DFT results

Measurements on TiCu4 (Pnma) find a formation enthalpy of -27.65 kJ/mol (calorimetry). When β-TiCu4 is calculated with r2SCAN+rVV10, the heat of formation is -0.10 eV/atom. When Sc2InN3 [Pmmn] is calculated with LDA (remark: doubtful: it includes the strain energy of another functional's geometry), the heat of formation is -1.57 eV/atom.